PBE+D3(BJ) predicts that BiPbP12 (space group P-1) has a density of states N(E) averaged over approximately E_F ± 0.4 eV of 0.367 states/eV per atom.

DFT-PBEsol predicts that a sheet of HfSnSe4 (on the lattice of HfSnS4) has a work function φ of 5.74 eV.

GFN1-xTB (tight binding) gives Al6NAs5 (space group P3m1) an average volume per atom of 20.0 Å³ per atom.

PET-OMat-S (machine-learned potential) predicts that Sc2BiFeO6 (space group R3) ((11-20) biaxial strain, ε = +3%) has an average volume per atom of 12.9 Å³ per atom.

SevenNet-0 (machine-learned potential) gives half-Heusler YNiBi (space group F-43m) (remark: without LO-TO splitting) a highest phonon wavenumber at q = 0 (without LO–TO splitting) of 151 cm^-1.

PBE0 predicts that h-BN (space group P63/mmc) has a calculated minimum direct energy gap of 5.599 eV. Experiment gives BN (hexagonal (layered), P63/mmc) a smallest direct gap of 6.42 eV (film, 300 K, photocurrent excitation spectroscopy).

DFT-PBEsol gives C (space group Fd-3m) (+1.5% biaxial strain in the (001) plane) a calculated minimum direct energy gap of 5.168 eV. Experimentally, unstrained C (diamond, Fd-3m) has a smallest direct gap of 7.3 eV (298 K).

DFT-PBEsol predicts that CsCl-type CsF has a mean high-frequency relative permittivity of 2.749, a long-wavelength index of refraction (isotropic average) of 1.658 and a Δn (n_e − n_o) of 0.000. In experiments on CsF (Fm-3m), the electronic permittivity is 2.16 (293 K) and the refractive index is 1.48 (at 390 nm).

PET-OMAD-S (machine-learned potential) predicts that AgSbTeSe (space group R3m) has a compression modulus of 61 GPa.

DFT-PBEsol gives GeSi2O6 (space group C222) (at 6 GPa) (remark: doubtful) a directionally averaged hole effective mass (harmonic mean) of 2.588 mₑ.

DFT-PBEsol predicts that a free-standing 2D crystal of Ti2N2FBr (remark: doubtful) has an ionization potential (IP) of 6.48 eV.

DFT-PBEsol gives DyFeCo4 (space group P-6m2) a net magnetic moment μ of 2.12 Bohr magnetons per atom.

DFT-PBE predicts that HfSnS4 (space group Cmmm) ((001) biaxial strain, ε = -2%) has an energy relative to the unstrained structure of 7.037 meV per atom and a mean biaxial stress (tension positive) of -2.372 GPa.

HSE06@PBE predicts that Mg2HfSiO6 (space group R3) (-1.2% [0001] uniaxial strain) has a calculated energy band gap of 6.63 eV.

DFT-PBEsol gives Hf7CN6 (space group R-3m) (+2% biaxial strain in the (0001) plane) a density of states N(E) averaged over approximately E_F ± 0.4 eV of 0.286 states/eV per atom, an energy relative to the unstrained structure of 13.69 meV per atom and a mean biaxial stress (tension positive) of 9.582 GPa.

PET-OMAD-S (machine-learned potential) predicts that CoMoGe2 (space group P21) (+2% uniaxial deformation along [010], cell otherwise fixed) has an energy relative to the unstrained structure of 4.945 meV per atom and a σ_uniaxial (tensile > 0) of 5.676 GPa.